Calculated properties

Co4ZrP2 (P42/mnm, no. 136), (001) face, d_slab = 8.7 Å / DFT-PBEsol / average DOS within approximately ±0.2 eV of the Fermi level: 1.177 states/eV per atom / DOS spin polarization near E_F: -28.14 % / maximum atom-resolved spin moment: 0.966 μB
Au6AgSn8 (R-3), (11-20) surface, 8.1 Å film / DFT-PBEsol / work function Φ: 4.3 eV
MnFrSb (P4/nmm, no. 129) / TASK / maximum atom-resolved spin moment: 4.432 μB
chalcopyrite MgSiP2 (I-42d, no. 122), Ca_Mg center, substituted fraction x = 1/10 / DFT-HSE06 / calculated largest eigenvalue gap in the neighborhood of the Fermi level: 1.995 eV / calculated HOMO-LUMO gap: 1.995 eV; vs measured: undoped MgSiP2 (chalcopyrite, I-42d): band gap 2.34 eV (UV-vis-NIR transmittance)
NiRu2Y3 (P4/mmm, no. 123) / DFT-HSE06 (remark: doubtful: it includes the strain energy of another functional's geometry) / formation enthalpy: -0.5 eV/atom
CoMg2Br6 (P-31m, no. 162) / DFT-HSE06 / total magnetic moment per atom: 0.3 Bohr magnetons per atom
Pd3Co4 (P3m1, no. 156) / MACE-MPA-0 (machine-learned potential) / G_Hill: 74.39 GPa / VRH Young's modulus: 195.3 GPa / C11: 285.3 GPa / C12: 138.5 GPa / C13: 98.16 GPa / C33: 325.3 GPa
La3InGe (Fmmm) / r²SCAN+SOC / average DOS within approximately ±0.4 eV of the Fermi level: 0.787 states/eV per atom
Ga2Ni4TaSc (Amm2, no. 38) / PET-OMat-S (machine-learned potential) / atomic volume: 14 Å^3/atom
scheelite-type MoCaO4, (001) face, d_slab = 11.3 Å / WC / electron affinity: 4.0 eV
CrMnYSi2 (I-4m2, no. 119), Ti_Mn center, substituted fraction x = 1/5 / DFT-r2SCAN / substitution energy: 0.1 eV
Sb6S4Se2Te3 (Cm, no. 8), nanosheet, 1L nanosheet / r²SCAN+rVV10 (remark: doubtful) / electron affinity: 4.4 eV
Be2Re (P63/mmc), (10-10) surface, 3.8 Å film / HISS / work function Φ: 4.8 eV
BeO (P63/m, no. 176), (0001) face, d_slab = 5.5 Å / DFT-r2SCAN / surface energy: 1.3 J/m²
quaternary Heusler CrFeCoGa (F-43m), Ni substituting for Cr, 1 in 8 / PET-OMat-S (machine-learned potential) / substitution energy: 0.0 eV
CrPt5P (P4/mmm), neutral Pt vacancy (11-fold site), 28-atom cell / DFT-PBEsol / average outward movement of the atoms coordinating the defect site: -0.054 Å / maximum host-atom displacement Δr_max: 0.084 Å
Nb3B4 (C2/m, no. 12), Se_B center (9-fold site), substituted fraction x = 1/20 / r²SCAN+rVV10 / substitution energy: 4.9 eV
Hf2ZrTiTe8, sheet / r²SCAN+SOC / average DOS within approximately ±0.4 eV of the Fermi level: 0.310 states/eV per atom
Zr5RuSb3 (P63/mcm) / DFT-PBEsol / average DOS within approximately ±0.4 eV of the Fermi level: 0.780 states/eV per atom
CaSnO3 (R-3), Ga substituting for Sn, 12.5% Ga / rev-vdW-DF2 / calculated largest eigenvalue gap in the neighborhood of the Fermi level: 3.141 eV / calculated HOMO-LUMO gap: 0.000 eV; vs measured: undoped CaSnO3 (R-3): band gap 4.4 eV (powder, optical absorption)
AgKCO3 (Pcca, no. 54), Ge_C center, with 25% germanium / DD-RSH-CAM / calculated largest eigenvalue gap in the neighborhood of the Fermi level: 5.048 eV / calculated HOMO-LUMO gap: 5.048 eV
RuMoNbC (P-6m2, no. 187) / DFT-r2SCAN / lattice parameter a: 3.025 Å / c: 13.44 Å / mass density: 9.415 g cm⁻³ / ⟨d_NN⟩: 2.283 Å / closest atom–atom distance: 2.106 Å
Sn2CuS4 (I41/amd, no. 141), Zn_Cu center, substituted fraction x = 1/4 / PET-MAD-S 1.6 (machine-learned potential) / substitution energy: -0.2 eV
Al2Ga3Sb5 (C2, no. 5) / DFT-r2SCAN / lattice parameter a: 13.75 Å / b-axis lattice constant: 6.152 Å / c: 9.722 Å